{"compound": "Sr2ZnSbP", "space_group": "Cmc21", "method": "r2SCAN", "bulk modulus K [GPa]": 41}
{"compound": "CaNiIn3", "space_group": "Pnma", "system": "(103) face, spin-restricted", "method": "r2SCAN", "vacuum work function [eV]": 3.7}
{"compound": "ordered AgGa0.5Al0.5O2", "space_group": "P-3m1", "method": "PBEsol, with HSE06's band energies", "percentage of hole resistivity due to acoustic phonon scattering (rounded to the nearest 5%) [%]": 20, "momentum relaxation time τm for holes [fs]": 11, "μh along c (tetragonal, trigonal or hexagonal) [cm² V⁻¹ s⁻¹]": 7, "μh (best axis, full matrix elements) [cm² V⁻¹ s⁻¹]": 11, "abs(S) at nh = 10¹⁸ cm⁻³ (same model) [μV/K]": 730, "hole DOS effective mass from the HSE06 band structure [m_0]": 11.77}
{"compound": "ZrBi", "space_group": "Cmcm", "method": "rev-vdW-DF2", "atomic volume [Å^3/atom]": 25, "lab value": "volume = 24.80 Å³/atom (293 K, diffraction)"}
{"compound": "Ti4Ni2As3", "space_group": "P21/m", "method": "r2SCAN+rVV10", "net magnetization [μ_B/atom]": 0.0}
{"compound": "La3Nb2N6", "space_group": "I4/mmm", "method": "r2SCAN", "spectral width of the hyperbolic region [eV]": 0.70, "C*": 7, "lightness in CIE L*a*b* colour space": 62, "a* (redness/greenness)": -6, "CIELAB b*": -1, "lowest principal plasma energy [eV]": 0.44}
{"compound": "K2MgO2", "space_group": "Ibam", "method": "Boltzmann equation in r2SCAN", "wave-like tunneling fraction of the lattice thermal conductivity at 300 K from the Boltzmann transport equation with r2SCAN [%]": 14.00, "κL,max/κL,min at 300 K (r2SCAN, BTE)": 5.04, "lowest principal lattice thermal conductivity at 300 K from the phonon Boltzmann equation with r2SCAN force constants [W/m-K]": 1.21, "⟨Γ/ω⟩ (phonon BTE, r2SCAN, 300 K) [%]": 4.70, "lattice thermal conductivity (κxx + κyy + κzz)/3 at 300 K (r2SCAN, BTE) [W/m-K]": 2.97, "r2SCAN orientationally averaged lattice thermal conductivity κ_lat for 20 nm grains at 300 K [W/m-K]": 2.37}
{"compound": "NaCuGe", "space_group": "I4/mmm", "method": "r2SCAN", "bulk modulus K [GPa]": 43}